DFT results

Al2Se5 (C2/m) (at 3 GPa) was studied in r2SCAN+rVV10, where its hole effective mass m$_h$* harmonically averaged over directions equals 0.775 m_e.
Cu2TeBr6 (R-3) was studied in r2SCAN+D3(BJ), where its atomic volume equals 28 A^3/atom.
ordered Sn$_{0.5}$Ge$_{0.5}$Pb$_2$ (P-3m1, #164) was studied in BLYP (remark: doubtful: it includes the strain energy of another functional's geometry), where its heat of formation equals 0.1 eV per atom.
Ga₂Pd₂U (I4/mmm) was studied in MACE-MPA-0 (machine-learned potential), where its atomic volume equals 19 A^3/atom.
Within LDA, C3H3N7S3 (P-1) (remark: doubtful) is found to have a hole effective mass m$_h$* harmonically averaged over directions of 4.756 m_e.
Co$_8$Sn (I4/mmm, #139) (treated as non-magnetic) was studied in LDA, where its DOS within ~0.4 eV of E$_F$ equals 2.226 states/eV per atom.
Al3GaN3P (Cm) was studied in PBEsol (remark: doubtful: the gap is so narrow that the bands may be inverted), where its conduction-band effective mass equals 0.23 m_e.
ordered Ta$_{1.5}$Nb$_{0.5}$O$_3$ (P-1, #2) (uniaxial strain ∥ [100]: +1.2%) was studied in PBEsol, where its hole effective mass m$_h$* harmonically averaged over directions equals 2.620 m_e, its ΔE vs. the undeformed cell equals 1.357 meV/atom and its uniaxial normal stress (compression negative) equals 2.889 GPa.
Gd$_4$BiSbS$_4$ (P4/mmm, #123) was studied in r²SCAN, where its DOS within ~0.2 eV of E$_F$ equals 0.577 states/eV per atom, its spin polarization around the Fermi energy equals 6.71 % and its max. atomic spin moment m$_s$ equals 7.004 Bohr magnetons.
Within PBEsol, ZrCu$_3$S$_4$ (P-43m, #215) is found to have a DOS within ~0.2 eV of E$_F$ of 1.002 states/eV per atom, a VRH shear modulus G of 17.86 GPa, a Hill-averaged Young's modulus of 46.13 GPa, an elastic tensor component C$_{11}$ of 84.79 GPa, an elastic tensor component C$_{12}$ of 12.93 GPa and an elastic tensor component C$_{44}$ of 10.73 GPa.
Within v2-sregTM, CaIr$_2$In$_2$ (I4/mmm, #139) (+3% axial strain along [001] at fixed cross-section) is found to have a DOS within ~0.2 eV of E$_F$ of 0.465 states/eV per atom.
Within HSEsol, CdAl$_4$As$_2$P$_2$S (Pm, #6) ((001) biaxial strain, ε = -0.75%) is found to have a theoretical bandgap energy of 2.0 eV.
MoCo$_3$ (R-3m, #166) was studied in PBEsol, where its heat of formation equals -0.1 eV per atom. Experimentally, MoCo3 (P63/mmc) has a formation enthalpy of -21.2 kJ/mol (298 K, solid-electrolyte emf data).
Within AM05, YZnSn (P63/mmc) (+1% biaxial strain in the (0001) plane) is found to have a DOS within ~0.2 eV of E$_F$ of 0.471 states/eV per atom.
Within r²SCAN, Cu$_2$Ni$_3$Sn$_2$ (C2/m, #12) ((001) biaxial strain, ε = -0.75%) is found to have a lattice constant a of 11.30 Å, a lattice parameter b of 3.996 Å, a cell length c of 4.925 Å, a density of 8.235 g cm⁻³, a nearest-neighbor distance averaged over all atoms of 2.443 Å and a minimum first-shell coordination distance d$_{min}$ of Sn of 2.499 Å.
CaZn (Pnma, #62) was studied in r²SCAN, where its compression modulus equals 34 GPa.
Nb$_5$MnPt$_4$ (P4/mmm, #123) was studied in r²SCAN, where its atomic volume equals 16 A^3/atom.
AuCu2AsSe4 (P-42m) was studied in LDA, where its heat of formation equals 0.0 eV per atom.
Within PET-OMat-S (machine-learned potential), PuB$_2$C (R-3m, #166) ((10-10) biaxial strain, ε = +3%) is found to have an atomic volume of 12 A^3/atom.
rosiaite-type NiSb$_2$O$_6$ (P-31m, #162) was studied in HSE06, where its theoretical bandgap energy equals 3.1 eV. Experimentally, NiSb2O6 (tetragonal trirutile, P42/mnm) has a band gap of 3.2 eV (powder, nanostructure, UV-vis absorption).
Within SevenNet-0 (machine-learned potential), LaCoNiGa$_5$ (C2/c, #15) is found to have a VRH shear modulus G of 21.56 GPa, a Hill-averaged Young's modulus of 59.84 GPa, a highest Γ-point phonon frequency of the simulation cell of 299.0 cm^-1, an energy relative to the Imm2 ordering of 1.620 meV/atom, a ν$_{VRH}$ of 0.388 and a longitudinal wave speed c$_L$ in a polycrystal of 4.009 km s⁻¹.
Within r²SCAN, MnPtNiGa (F-43m) (at 4 GPa) is found to have a DOS within ~0.2 eV of E$_F$ of 0.585 states/eV per atom, an average v$_F$ of 5.140 10⁵ m/s, a spin polarization around the Fermi energy of -41.59 % and a max. atomic spin moment m$_s$ of 3.825 Bohr magnetons.
Within PBEsol, Mo$_4$Co$_2$NiAg (Pmm2, #25) is found to have a DOS within ~0.4 eV of E$_F$ of 0.877 states/eV per atom.
Within PET-OMAD-S (machine-learned potential), ZrMo$_2$SiC$_4$ (P3m1, #156) is found to have an atomic volume of 13 A^3/atom.